Within PBE, Sn2Co3Mn3 [P-4m2] (-2.4% equibiaxial strain in (001)) is found to have a N(E) within ~0.2 eV of EF of 0.994 states/eV per atom, a DOS spin polarization near EF of -53.42 % and a largest atomic spin magnetic moment of 3.102 Bohr magnetons.
Within PBE, ordered ReSSe0.5Te0.5 [P3m1] is found to have a N(E) within ~0.2 eV of EF of 0.837 states/eV per atom, a largest atomic spin magnetic moment of 0.000 Bohr magnetons and a DOS spin polarization near EF of 15.04 %.
Ni2YB2Ge [I4/mmm] was studied in PBE, where its N(E) within ~0.2 eV of EF equals 0.339 states/eV per atom.
nickeline (NiAs) (+2% equibiaxial strain in (10-10)) was studied in PBE, where its N(E) within ~0.2 eV of EF equals 0.556 states/eV per atom, its Fermi-surface average of vF equals 5.497 10⁵ m/s, its strain energy per atom equals 5.275 meV atom⁻¹ and its average in-plane stress (σxx + σyy)/2 (tensile > 0) equals 3.197 GPa.
Hf2Rh3Zn3 [P4mm] (+0.5% biaxial strain in the (001) plane) was studied in PBE, where its N(E) within ~0.2 eV of EF equals 0.461 states/eV per atom, its strain energy per atom equals 0.488 meV atom⁻¹ and its average in-plane stress (σxx + σyy)/2 (tensile > 0) equals 0.862 GPa.
Within LDA, TaNbVC2 [R3m] (+2.25% uniaxial strain along [0001]) is found to have a N(E) within ~0.2 eV of EF of 0.427 states/eV per atom.
Si2CGe [P-4m2] (-1% [110] uniaxial strain) was studied in PBEsol (remark: doubtful), where its N(E) within ~0.2 eV of EF equals 0.137 states/eV per atom.
Within PBEsol+U, TiVHfO6 [P3m1] (at p = 15 GPa) is found to have a N(E) within ~0.2 eV of EF of 0.231 states/eV per atom, a DOS spin polarization near EF of 100 % and a largest atomic spin magnetic moment of 1.087 Bohr magnetons.
Al2Ga [P-3m1] was studied in LDA, where its N(E) within ~0.2 eV of EF equals 0.384 states/eV per atom and its Fermi-surface average of vF equals 13.66 10⁵ m/s.
Nb2WMo2 [R-3m] was studied in LDA, where its N(E) within ~0.2 eV of EF equals 0.539 states/eV per atom.
B2 NiMn [Pm-3m] (+3% shear strain between [001] and [110]) was studied in PBEsol, where its N(E) within ~0.2 eV of EF equals 0.766 states/eV per atom, its DOS spin polarization near EF equals -65.44 %, its largest atomic spin magnetic moment equals 3.324 Bohr magnetons, its strain energy per atom equals 3.902 meV atom⁻¹ and its σ_shear equals 3.558 GPa.
Within PBEsol, Pt [Fm-3m] is found to have a N(E) within ~0.2 eV of EF of 1.777 states/eV per atom, a Fermi-surface average of vF of 4.330 10⁵ m/s, a Voigt–Reuss–Hill shear modulus of 68.71 GPa, an isotropic Young's modulus in the Voigt–Reuss–Hill (VRH) scheme of 191.2 GPa, an elastic stiffness constant C11 of 364.3 GPa and an elastic stiffness constant C12 of 257.1 GPa. When it is measured, the shear modulus is 60.4 GPa (polycrystal), the Young's modulus is 167 GPa (293 K), the C11 is 346.7 GPa (cubic, single crystal) and the C12 is 245.8 GPa (single crystal, 300 K, inelastic X-ray scattering).
Within LAK, HfWRu2 [Pmmm] is found to have a N(E) within ~0.2 eV of EF of 0.869 states/eV per atom and a Fermi-surface average of vF of 4.256 10⁵ m/s.
Within rVV10, GaB2N2Sb [Cm] (at p = 8 GPa) is found to have a N(E) within ~0.2 eV of EF of 0.260 states/eV per atom.
Co2Mn [P-3m1] was studied in r²SCAN, where its N(E) within ~0.2 eV of EF equals 1.492 states/eV per atom and its Fermi-surface average of vF equals 2.941 10⁵ m/s.
Within LDA, AlTi3 [Fm-3m] is found to have a N(E) within ~0.2 eV of EF of 1.627 states/eV per atom, a Fermi-surface average of vF of 1.899 10⁵ m/s, a DOS spin polarization near EF of 3.99 %, a Voigt–Reuss–Hill shear modulus of 19.76 GPa, an isotropic Young's modulus in the Voigt–Reuss–Hill (VRH) scheme of 56.29 GPa and an elastic stiffness constant C11 of 128.1 GPa. Measurements on AlTi3 (P63/mmc) find a shear modulus of 59 GPa and a Young's modulus of 145 GPa (polycrystal, 298 K, stoichiometric binary).
CuNiIr [P3m1] was studied in vdW-DF2, where its N(E) within ~0.2 eV of EF equals 1.248 states/eV per atom, its Fermi-surface average of vF equals 2.729 10⁵ m/s, its DOS spin polarization near EF equals -20.43 % and its largest atomic spin magnetic moment equals 0.538 Bohr magnetons.
MoVO5 [Amm2] (lattice parameters set to NbMoO5 values) was studied in vdW-DF-C09, where its N(E) within ~0.2 eV of EF equals 0.345 states/eV per atom, its DOS spin polarization near EF equals 59.91 % and its largest atomic spin magnetic moment equals 0.565 Bohr magnetons. As measured, unstrained MoVO5 (P4/n) has an ordered moment of 0.41 μB (for V, 2 K, neutron powder diffraction).
Within PBE, K5NBr2 [P4/mmm] (remark: doubtful) is found to have a N(E) within ~0.2 eV of EF of 0.203 states/eV per atom.
ordered Sn0.5Ge0.5 [F-43m] was studied in r²SCAN (remark: doubtful), where its N(E) within ~0.2 eV of EF equals 0.013 states/eV per atom.
Within PBE, ordered CdSe0.2Te0.8 [C2/m] (lattice parameters set to Sn5SeTe4 values) (remark: doubtful) is found to have a N(E) within ~0.2 eV of EF of 0.216 states/eV per atom.
Within LDA, Co5PtSi3 [Amm2] (lattice parameters set to PtPd5Si3 values) is found to have a N(E) within ~0.2 eV of EF of 1.387 states/eV per atom, a DOS spin polarization near EF of -72.19 % and a largest atomic spin magnetic moment of 1.175 Bohr magnetons.
Within PBEsol, NiTa3C4 [Immm] is found to have a N(E) within ~0.2 eV of EF of 0.399 states/eV per atom.
CrNb2N3 [P-6m2] (at p = 4 GPa) was studied in LAK, where its N(E) within ~0.2 eV of EF equals 0.438 states/eV per atom.